Calculated properties

| Compound | Space group | Case | Functional | Remark | Result | lab value |
|---|---|---|---|---|---|---|
| W6PtCo | Pm-3 | constrained to the W6PtAl lattice | DFT (PBEsol) | - | calculated band gap E_g 0.00 eV | - |
| Zr2Co2AsSb | R3m | - | PET-OMat-S (machine-learned potential) | without LO-TO splitting | highest optical phonon frequency at Γ 254 cm^-1 | - |
| HfMoSe4 | P4/mmm | - | PBE+rVV10L | - | net spin moment 0.33 μB per atom | - |
| Ba2ScTaO6 | Pmm2 | - | DFT (PBEsol) | - | E_f -3.27 eV atom⁻¹ | - |
| Ga4TeSeS2 | - | two-dimensional (2D) nanosheet | DFT (PBEsol) | doubtful | VBM depth below vacuum 5.24 eV | - |
| FeNi2 | Cmcm | - | SevenNet-0 (machine-learned potential) | - | B_0 151 GPa | - |
| Y3Sc2In3N8 | Cm | - | DFT-LDA | - | average volume per atom 12.7 A^3/atom | - |
| HfSnSiGeO8 | I-4m2 | - | SevenNet-0 (machine-learned potential) | - | c44 72.93 GPa; isotropic Poisson ratio (VRH) 0.312; isotropic aggregate V_P 6.946 km/s; isotropic aggregate V_S 3.628 km/s; elastic-constant Debye temperature T_D 535.3 K | - |
| CdCl2-type nickel(II) chloride | - | under biaxial strain of -1% in the (0001) plane | PET-OMat-S+D3(BJ) (machine-learned potential) | - | average volume per atom 19.1 A^3/atom | unstrained NiCl2 (R-3m): volume = 20.31 Å³/atom (diffraction) |
| Li2GaAlO4 | C2/m | +3% biaxial strain in the (010) plane | DFT (PBEsol) | - | longest center-to-vertex distance in the Li coordination polyhedron 2.268 Å; strain perpendicular to the (010) plane -0.937 % | - |
| In2AlAs2Sb | Imm2 | sheared by +1.5% between the [010] and [001] axes | PET-OMAD-S (machine-learned potential) | - | total energy per atom referenced to zero strain 0.672 meV per atom; shear component of the stress tensor 0.499 GPa | - |
| Co6Cu | R-3m | +2% biaxial strain in the (0001) plane | WC | - | calculated band gap E_g 0.00 eV | - |
| PdCuNiSn | F-43m | at p = 2.5 GPa | SCAN | - | calculated band gap E_g 0.00 eV | - |
| CoNiSi4 | R-3m | - | r2SCAN meta-GGA | - | average volume per atom 12.6 A^3/atom | - |
| In4Ga2PSb5 | P3m1 | - | PET-OMAD-S (machine-learned potential) | - | lowest optical phonon frequency at Γ (imaginary shown as negative) 23.19 cm^-1 | - |
| In2PAs | R3m | under biaxial strain of -2.4% in the (0001) plane | DFT (PBE) | - | calculated band gap E_g 0.00 eV | - |
| Ca2TiTaO6 | I4/m | - | DFT (PBEsol) | - | average volume per atom 11.7 A^3/atom | - |
| LiTi3S6 | P-3m1 | under biaxial strain of +1% in the (0001) plane | vdW-DF-cx | - | density of states within about 0.2 eV of the Fermi energy 0.376 states/eV per atom | - |
| LaLuAl2O6 | Imm2 | -0.5% biaxial strain in the (100) plane | MACE-MPA-0 (machine-learned potential) | - | average volume per atom 10.6 A^3/atom | - |
| hexagonal nickel(II) sulfide | - | - | PET-OMat-S (machine-learned potential) | without LO-TO splitting | highest optical phonon frequency at Γ 245 cm^-1 | NiS (R3m): highest zone-centre phonon = 370 cm⁻¹ (Raman) |
| Pb2ZrHfO6 | Pmm2 | - | r2SCAN meta-GGA | - | average volume per atom 14.4 A^3/atom | - |
| ZrSSe | P21/m | - | PBE+D3(BJ) | - | E_f -1.50 eV atom⁻¹ | - |
| Ca2ZrSnO6 | P4/mmm | - | SevenNet-l3i5 (machine-learned potential) | - | c44 64.13 GPa | - |
| MnFeCoNi | Pmm2 | under biaxial strain of +1.6% in the (001) plane | r2SCAN+rVV10 | - | density of states within about 0.2 eV of the Fermi energy 0.770 states/eV per atom; average Fermi velocity 3.289 10⁵ m/s; electron spin polarization in an energy window around E_F -54.55 %; highest spin magnetic moment among all atomic sites 3.281 μ_B | - |
| Ca2SnTeO6 | C2/m | - | DFT (PBEsol) | doubtful: it includes the strain energy of another functional's geometry | E_f -1.97 eV atom⁻¹ | - |
| Sc2O2Te | I4/mmm | - | RPBE | - | B_0 83 GPa | - |
| Sn3PbSi | R3m | - | vdW-DF-cx | - | density of states within about 0.2 eV of the Fermi energy 0.149 states/eV per atom | - |
| Mn2Fe3Ni3 | Pmm2 | - | PET-OMat-S (machine-learned potential) | - | average volume per atom 11.1 A^3/atom | - |
| CrMnTe2 | P-3m1 | - | DFT (PBEsol) | - | E_f 0.02 eV atom⁻¹ | - |
| Cs2Pb2Cl3Br3 | P-4m2 | - | HSE06 hybrid DFT | - | calculated min. direct gap 2.735 eV | CsPbBr1.5Cl1.5 (alloy, Pnma): band gap = 2.72 eV |
| GaAlO3 | Pmn21 | under biaxial strain of -0.5% in the (001) plane | DFT (PBE) | - | electron band mass 0.38 m_0 | - |
| HgBa2Ca2Fe3O8 | P4/mmm | - | PET-OMat-S (machine-learned potential) | - | c44 13.60 GPa; isotropic Poisson ratio (VRH) 0.292; isotropic aggregate V_P 4.481 km/s; isotropic aggregate V_S 2.428 km/s; elastic-constant Debye temperature T_D 318.8 K | - |